beta-Sn (I41/amd) (+1% biaxial strain in the (001) plane) was studied in PET-MAD-S 1.6 (machine-learned potential), where its volume equals 28.0 Å³/atom. Measurements on unstrained Sn (I41/amd) find a volume of 27.05 Å³/atom (diffraction).

θ-TaN (P-6m2) was studied in DFT (PBEsol), where its volume equals 10.6 Å³/atom. Experimentally, it has a volume of 10.78 Å³/atom (diffraction).

Within AM05, rock-salt TiC (Fm-3m) (at 6 GPa) is found to have a volume of 9.7 Å³/atom. Experimentally, TiC (Fm-3m) at ambient pressure has a volume of 10.13 Å³/atom (diffraction).

Within PBE+D3(BJ), NaAgCl2 (P4/mmm) is found to have a volume of 21.5 Å³/atom.

Within DFT (PBE), hcp Mg (P63/mmc) is found to have a volume of 22.9 Å³/atom. Measurements on it find a volume of 23.24 Å³/atom (diffraction).

rock-salt PbSe (Fm-3m, cubic) (under uniaxial strain of +1.5% in the [001] direction) was studied in GFN1-xTB (tight binding), where its volume equals 26.4 Å³/atom. When unstrained PbSe (Fm-3m) is measured, the volume is 28.67 Å³/atom (298 K, diffraction).

Within MACE-MPA-0 (machine-learned potential), WC-type HfS (P-6m2) is found to have a volume of 17.2 Å³/atom.

I1 Na1 (Fm-3m, cubic) was studied in r²SCAN+D4, where its volume equals 32.9 Å³/atom. When it is measured, the volume is 33.90 Å³/atom (diffraction).

Within MEAM (force field), L11 PtCu (R-3m) (+1% biaxial strain in the (0001) plane) is found to have a volume of 13.9 Å³/atom.

O3-NaScO2 was studied in DFT (LDA), where its volume equals 11.1 Å³/atom. Measurements on it find a volume of 11.77 Å³/atom (diffraction).

Al1 As3 B1 Ga1 (P3m1, trigonal) was studied in DFT (PBEsol), where its volume equals 19.7 Å³/atom.

Within DFT (PBEsol), ordered AgAl0.5In0.5Te2 (I-4, tetragonal) is found to have a volume of 31.4 Å³/atom.

Within DFT (r2SCAN), Au1 Li1 (P63/mmc, hexagonal) is found to have a volume of 18.5 Å³/atom.

Within DFT (PBEsol), Na1 Se2 Y1 (R-3m, rhombohedral) (biaxially strained by -0.8% in the (0001) plane) is found to have a volume of 24.7 Å³/atom.

magnesite (MgCO3) (R-3c, rhombohedral) was studied in DFT (r2SCAN), where its volume equals 9.2 Å³/atom. As measured, it has a volume of 9.32 Å³/atom (diffraction).

rock-salt SrS (Fm-3m) was studied in DFT (r2SCAN), where its volume equals 27.6 Å³/atom. In experiments on SrS (Fm-3m), the volume is 27.26 Å³/atom (diffraction).

Hf1 Pd1 Ru1 Si2 (I-4m2, tetragonal) was studied in DFT (PBEsol), where its volume equals 15.1 Å³/atom.

Ruddlesden-Popper Ba2SnO4 (I4/mmm) was studied in DFT (LDA), where its volume equals 15.8 Å³/atom. When it is measured, the volume is 16.17 Å³/atom (diffraction).

rock-salt SrTe (Fm-3m) was studied in MS2, where its volume equals 37.5 Å³/atom.

Pd (Fm-3m) was studied in PET-MAD-S 1.6 (machine-learned potential), where its volume equals 14.9 Å³/atom. Experiment gives Pd (Fm-3m) a volume of 14.75 Å³/atom (diffraction).

Mo3Al (Pm-3m) was studied in DFT (r2SCAN), where its volume equals 15.4 Å³/atom.

wurtzite BP (at p = 16 GPa) was studied in DFT (PBEsol), where its volume equals 10.6 Å³/atom. Experimentally, BP (F-43m) at ambient pressure has a volume of 11.77 Å³/atom (diffraction).

Within PET-OMat-S+D3(BJ) (machine-learned potential), InAl2Sb3 (I-4m2) is found to have a volume of 30.9 Å³/atom.

Al1 B2 N3 (I-4m2, tetragonal) was studied in PET-OMat-S (machine-learned potential), where its volume equals 7.4 Å³/atom.